First-principles data

| Formula | Symmetry | System | Functional | Remark | Result | experiment |
|---|---|---|---|---|---|---|
| cubic SrVO3 | Pm-3m | magnetic moments reversed on every other (110) plane | GGA-PBE | doubtful | total magnetic moment per atom 0.00 μB per atom | - |
| Hf2TiO6 | Immm | - | SevenNet-0 (machine-learned potential) | without LO-TO splitting | top zone-centre optical mode 658 cm^-1 | - |
| Mo2NiAl | Fm-3m | at 6 GPa | GGA-PBEsol | - | computed energy gap 0.00 eV | - |
| tetragonal LaC2 | I4/mmm | -0.8% uniaxial strain along [001] | r²SCAN | - | electronic density of states near the Fermi level (within about 0.2 eV) 0.323 states/eV per atom; mean carrier speed at the Fermi energy 7.615 10⁵ m/s; total energy per atom referenced to zero strain 1.209 meV atom⁻¹; applied uniaxial stress (σ > 0 for tension) -2.956 GPa | - |
| BaO2 | Pnma | under 1.5 GPa pressure | LAK | doubtful | hole effective mass (harmonic mean over directions) 2.532 m₀ | - |
| WS2 | - | 2D sheet | DFT-LDA | - | computed direct band gap 1.994 eV | - |
| Hf4Zr2NbN7 | C2/m | +3% axial strain in the [001] direction | MACE-MPA-0 (machine-learned potential) | - | average volume per atom 11.9 Å³ per atom | - |
| LaScB2Te6 | R-3 | - | r²SCAN | - | average volume per atom 32.4 Å³ per atom | - |
| BaSrTi2O6 | Pmm2 | -0.5% biaxial strain in the (100) plane | PET-OMat-S+D3(BJ) (machine-learned potential) | doubtful: the cells may differ in a second way, such as a distortion that only some of them made, so their differences needn't come from the stated change | average volume per atom 12.5 Å³ per atom | - |
| ordered MgS0.5Se0.5 | P3m1 | - | GGA-PBE | - | crystallographic density D_x 2.660 g/cm^3; average nearest-neighbor distance 2.505 Å; a-axis lattice constant 4.138 Å; lattice constant c 13.44 Å; ⟨d_NN⟩ (Mg site, 4-fold coordination) 2.530 Å | - |
| Ti2IrCu | P4/mmm | - | WC | - | electronic density of states near the Fermi level (within about 0.2 eV) 0.896 states/eV per atom; mean carrier speed at the Fermi energy 2.137 10⁵ m/s | - |
| SiC | P3m1 | - | PET-OMat-S (machine-learned potential) | - | formation energy from the elements 0.19 eV atom⁻¹ | SiC (cubic, F-43m): formation enthalpy = -66.9 kJ/mol (298 K) |
| Mn3Sn | P63/mmc | ferromagnetically ordered | GGA-PBEsol | - | average volume per atom 13.3 Å³ per atom | - |
| ordered AlTe0.5Se0.25S0.25 | P3 | - | DFT-LDA | - | average volume per atom 26.0 Å³ per atom | - |
| ordered BaHfSe1.5Te1.5 | P-6m2 | - | GGA-PBE | - | a-axis lattice constant 7.565 Å; lattice constant c 6.529 Å; crystallographic density D_x 6.421 g/cm^3; average nearest-neighbor distance 2.961 Å; shortest center-to-vertex distance in the Hf coordination polyhedron 2.679 Å; d_max from Hf to its first coordination shell 3.403 Å | - |
| ordered LiFeP0.5As0.5 | P4mm | - | GGA-PBEsol | - | average volume per atom 13.7 Å³ per atom | - |
| GeSb2S4 | I-4m2 | - | SevenNet-0 (machine-learned potential) | - | average volume per atom 24.0 Å³ per atom | - |
| Ta2Nb2C3Si | R3m | - | MACE-MPA-0 (machine-learned potential) | - | B_0 237 GPa | - |
| Nb3Co4Si7 | Cmcm | - | GGA-PBE | - | a-axis lattice constant 3.450 Å; cell parameter along the b axis 22.41 Å; lattice constant c 9.927 Å | - |
| Li2Y | Fd-3m | - | GGA-PBE | - | electronic density of states near the Fermi level (within about 0.2 eV) 0.928 states/eV per atom; shear modulus (VRH average) 10.40 GPa; Hill-averaged Young's modulus 27.54 GPa; elastic stiffness coefficient c11 41.43 GPa; elastic stiffness coefficient c12 18.48 GPa; elastic stiffness coefficient c44 9.73 GPa | - |
| MnFePtCo | Pmmm | (100) biaxial strain, ε = -0.5% | GGA-PBE | - | average volume per atom 12.6 Å³ per atom | - |
| TaNiAl2 | I-4m2 | +1% axial strain in the [110] direction | PET-MAD-S 1.6 (machine-learned potential) | - | average volume per atom 14.5 Å³ per atom | - |
| ordered Ta0.8Nb0.2P | P-6m2 | - | GGA-PBEsol | - | average volume per atom 15.5 Å³ per atom | - |
| Li4VH4 | I4/m | - | GGA-PBEsol | not the ground state; doubtful | lattice constant c 3.993 Å | - |
| AlWCo4 | F-43m | - | PET-OMat-S (machine-learned potential) | - | minimum optical phonon frequency ω_min at the Γ point (imaginary modes negative) -93.89 cm^-1 | - |
| CsBrF | I4/mmm | - | GGA-PBEsol | - | a-axis lattice constant 4.279 Å; lattice constant c 19.60 Å; crystallographic density D_x 4.291 g/cm^3; average nearest-neighbor distance 2.570 Å; shortest center-to-vertex distance in the F coordination polyhedron 2.418 Å; d_max from F to its first coordination shell 2.418 Å | - |
| ordered Mg0.5Zn0.5Se | P63mc | (0001) biaxial strain, ε = +3.6% | PBE+D3 | - | total energy per atom referenced to zero strain 18.55 meV atom⁻¹; avg. in-plane stress (+ = tension) 3.242 GPa | - |
| Si-II | - | - | GGA-PBE | - | average volume per atom 15.4 Å³ per atom | Si (Fd-3m): volume = 20.02 Å³/atom (298 K, diffraction) |
| MnSnN2 | P3m1 | (0001) biaxial strain, ε = +1.5% | rev-vdW-DF2 | - | electronic density of states near the Fermi level (within about 0.2 eV) 0.437 states/eV per atom; DOS spin polarization near E_F -2.03 %; largest atomic spin magnetic moment 2.370 μ_B; total energy per atom referenced to zero strain 4.909 meV atom⁻¹; avg. in-plane stress (+ = tension) 3.614 GPa | - |
| MgLi5P | P4/mmm | - | PET-OMat-S (machine-learned potential) | - | B_0 23 GPa | - |
| LiVSe2 | R-3m | - | HSE | - | largest atomic spin magnetic moment 1.834 μ_B | - |
| Mg3GaN | Pm-3m | - | SevenNet-0 (machine-learned potential) | without LO-TO splitting | top zone-centre optical mode 281 cm^-1 | - |